Computed values

Within HSE06, RuFeCoGa (space group F-43m, No. 216) is found to have a density of states within about 0.4 eV of the Fermi energy of 0.482 states/eV per atom, an electron spin polarization in an energy window around E_F of -38.26 % and a largest local spin magnetic moment μ_spin of 3.286 μB.
Within rigid-ion Morse (force field), perovskite MnTiO3 (remark: not the ground state) is found to have an average volume per atom of 10.6 Å3/atom. In experiments on MnTiO3 (R-3), the volume is 10.89 Å³/atom (diffraction).
Within r²SCAN, Sc3In3SnSe8 (space group R-3m, No. 166) (under 2 GPa pressure) is found to have a cell parameter a of 7.799 Å, a c-axis length of 21.88 Å, a ρ of 5.317 g cm⁻³, a mean nearest-neighbor separation of 2.783 Å, a minimum distance from In to its nearest neighbors of 3.095 Å and a maximum first-shell In–neighbour separation r_max of 3.115 Å.
Ti3Si5C8 (space group P3m1, No. 156) (fixed Zr3Si5C8 cell) was studied in PBEsol, where its calculated bandgap energy equals 0.94 eV.
Within r²SCAN, MnWCr10 (space group P-1, No. 2) is found to have a density of states within about 0.4 eV of the Fermi energy of 0.815 states/eV per atom.
Within r2SCAN+D3(BJ), ordered In0.5Al0.5S0.25Te0.75 (space group P3m1, No. 156) (-1% (0001) biaxial strain) is found to have a reciprocal of the direction-averaged inverse hole effective mass of 0.329 m_0, a strain energy of 1.734 meV atom⁻¹ and an average in-plane normal stress (+ tensile, − compressive) of -0.891 GPa.
ordered Zr0.5Ti0.5Ta6W (space group Fm-3, No. 202) (+3% uniaxial deformation along [110]) was studied in CHGNet 0.3.0 (machine-learned potential), where its average volume per atom equals 18.6 Å3/atom.
Cu3AsSe4 (space group P-43m, No. 215) was studied in vdW-DF-C09 (remark: without LO-TO splitting), where its top zone-centre optical mode equals 226 cm⁻¹.
Within SevenNet-l3i5 (machine-learned potential), PtSn3S6Se2 (space group C2) is found to have a compression modulus of 34 GPa.
K2TaBr6 (space group Fm-3m) was studied in SCAN, where its density of states within about 0.2 eV of the Fermi energy equals 0.968 states/eV per atom.
Within r²SCAN, Hf5PbSe8 (space group C2/m, No. 12) (remark: doubtful: it includes the strain energy of another functional's geometry) is found to have an E_f of -1.15 eV atom⁻¹.
Co2Ni3Cu2Al7 (space group Amm2, No. 38) (-3% (010) biaxial strain) was studied in r²SCAN, where its density of states within about 0.4 eV of the Fermi energy equals 0.346 states/eV per atom, its strain energy equals 27.44 meV atom⁻¹ and its average in-plane normal stress (+ tensile, − compressive) equals -13.10 GPa.
Within PBEsol, ZnNiN (space group P4/mmm, No. 123) (fixed MgNiN cell) (remark: doubtful: the average over energy may be far from the value at the Fermi level itself, and can even change the other way) is found to have a density of states within about 0.2 eV of the Fermi energy of 0.752 states/eV per atom.
Within r²SCAN, Cu2HgGeS2Te2 (space group C2, No. 5) is found to have an average Hg-site bond length (4 nearest neighbors) of 2.719 Å.
Within PBEsol, Hg5ZnS2Te4 (space group P3m1, No. 156) is found to have a ρ of 7.502 g cm⁻³, a mean nearest-neighbor separation of 2.626 Å, a cell parameter a of 4.408 Å and an average Hg-site bond length (4 nearest neighbors) of 2.729 Å.
HgBe4S3Se2 (space group Imm2, No. 44) was studied in r²SCAN, where its ρ equals 4.642 g cm⁻³, its mean nearest-neighbor separation equals 2.206 Å, its cell parameter a equals 3.627 Å, its cell length b equals 3.627 Å, its c-axis length equals 26.68 Å and its average Be-site bond length (4 nearest neighbors) equals 2.189 Å.
Within PBEsol, Mo4V5CrCo2 (space group C2/m, No. 12) is found to have a Debye temperature from elastic constants of 437.3 K.
Within r2SCAN+rVV10, MoOBr2 (space group C2/m, No. 12) (under 4 GPa pressure) is found to have a maximum first-shell O–neighbour separation r_max of 1.873 Å and a ΔV/V_0 of -8.379 %.
Within PBEsol, CrIn (space group Fd-3m) is found to have an average volume per atom of 17.5 Å3/atom.
SnPb3STe3 (space group P3m1, No. 156) was studied in TM (remark: doubtful: the cell isn't fully relaxed), where its reciprocal of the direction-averaged inverse hole effective mass equals 0.180 m_0.
Within r2SCAN+rVV10, CuNCO (space group Cm, No. 8) (+2.4% uniaxial deformation along [010]) is found to have an electron band mass of 1.33 m_0.
In8N3As4P (space group P3m1, No. 156) was studied in PET-OMAD-S (machine-learned potential), where its E_f equals 0.07 eV atom⁻¹.
spinel Mg2GeO4 was studied in PBEsol, where its average volume per atom equals 10.1 Å3/atom. Measurements on it find a volume of 10.01 Å³/atom (diffraction).
K2TlPO4 (space group Imm2) (-1.5% biaxial strain in the (001) plane) was studied in PBEsol, where its calculated bandgap energy equals 3.65 eV.